DFT results

MgScZr₂C (space group P4/mmm), indium-on-magnesium substitution (In_Mg), 1 of 8 replaced by r2SCAN → a-axis length 4.602 Å, length of lattice vector c 4.566 Å, ⟨d⟩ from the doped site to its 12 NNs 3.238 Å, ΔV_atom/V_atom -0.376 %
Sr₂Bi₃ (space group Pnna) by r2SCAN → a-axis length 15.67 Å, lattice constant b 6.856 Å, length of lattice vector c 6.655 Å, theoretical density 7.454 g cm⁻³, mean nearest-neighbour (NN) spacing 3.284 Å, minimum interatomic distance 3.099 Å [expt.: a = 15.631, b = 6.793, c = 6.599 Å (diffraction, on the paper's own axes)]
double perovskite Sr₂AlTaO₆, zinc-on-tantalum substitution (Zn_Ta), 1 of 4 replaced by PBEsol → a-axis length 7.769 Å, ⟨d⟩ from the doped site to its 6 NNs 2.020 Å, ΔV_atom/V_atom 0.003 %
In3N2As (space group P3m1), Ge substituting for As (site 2 of 2), 1 in 6 by r2SCAN → a-axis length 3.734 Å, length of lattice vector c 19.10 Å, ⟨d⟩ from the doped site to its 4 NNs 2.557 Å, ΔV_atom/V_atom -0.236 %
ordered AlAs₀.₅Sb₀.₅ (space group Amm2) by PBEsol → a-axis length 15.91 Å, lattice constant b 5.394 Å, length of lattice vector c 5.723 Å, theoretical density 5.085 g cm⁻³, mean nearest-neighbour (NN) spacing 2.648 Å, minimum interatomic distance 2.597 Å
ZnS (space group P3m1), arsenic-on-sulfur substitution (As_S) (site 7 of 8), 1 of 24 replaced by r2SCAN → a-axis length 3.806 Å, length of lattice vector c 25.08 Å, ⟨d⟩ from the doped site to its 4 NNs 2.392 Å, ΔV_atom/V_atom 0.650 %
Ni₇GaP₂ (space group I4/mmm) by r2SCAN → a-axis length 3.606 Å, length of lattice vector c 17.54 Å
Ga₂S₃ (space group I4₁md), germanium-on-gallium substitution (Ge_Ga), 1 of 16 replaced by HSE06 → a-axis length 6.830 Å, length of lattice vector c 10.70 Å, ⟨d⟩ from the doped site to its 4 NNs 2.415 Å, ΔV_atom/V_atom 0.650 %
LaAu2ZnGa (space group I-4m2), Ag substituting for Au, 1 in 10 by r2SCAN → a-axis length 4.362 Å, length of lattice vector c 11.05 Å, ⟨d⟩ from the doped site to its 5 NNs 2.613 Å, ΔV_atom/V_atom 0.063 %
KClF6 (space group R-3), S substituting for Cl, 1 in 4 by r2SCAN → a-axis length 7.285 Å, length of lattice vector c 7.199 Å, ΔV_atom/V_atom 0.023 %
Ti3TaIn2C2 (space group P3m1), Nb substituting for Ta, 1 in 4 by r2SCAN → a-axis length 3.126 Å, length of lattice vector c 14.27 Å, ⟨d⟩ from the doped site to its 3 NNs 2.212 Å, ΔV_atom/V_atom 0.130 %
Zr3Ti4NiSi8 (space group Pm) by r2SCAN → a-axis length 5.129 Å, lattice constant b 3.712 Å, length of lattice vector c 13.05 Å
YCo₂Ga₂ (space group I4/mmm), lutetium-on-yttrium substitution (Lu_Y), 1 of 5 replaced by r2SCAN → a-axis length 4.031 Å, length of lattice vector c 9.708 Å, ⟨d⟩ from the doped site to its 16 NNs 3.135 Å, ΔV_atom/V_atom -0.639 %
β-BiI (space group C2/m) by r2SCAN+D3(BJ) → a-axis length 14.91 Å, lattice constant b 4.368 Å, length of lattice vector c 10.69 Å [expt.: a = 14.386, b = 4.43, c = 10.493 Å (on the paper's own axes)]
SnSb₃Te₆, iodine-on-tellurium substitution (I_Te) (site 3 of 6) in a sheet, 1 of 12 replaced by r2SCAN → a-axis length 4.292 Å, lattice constant b 7.480 Å, geometric thickness (center to center of the outermost atoms) 7.590 Å, ⟨d⟩ from the doped site to its 6 NNs 3.310 Å, ΔA_atom/A_atom 1.281 %
Hf₂ZrTiSe₈ (space group P1), antimony-on-selenium substitution (Sb_Se) (site 4 of 8), 1 of 16 replaced by r2SCAN+D3(BJ) → a-axis length 3.709 Å, lattice constant b 6.411 Å, length of lattice vector c 12.87 Å, ⟨d⟩ from the doped site to its 3 NNs 2.904 Å, ΔV_atom/V_atom -0.074 %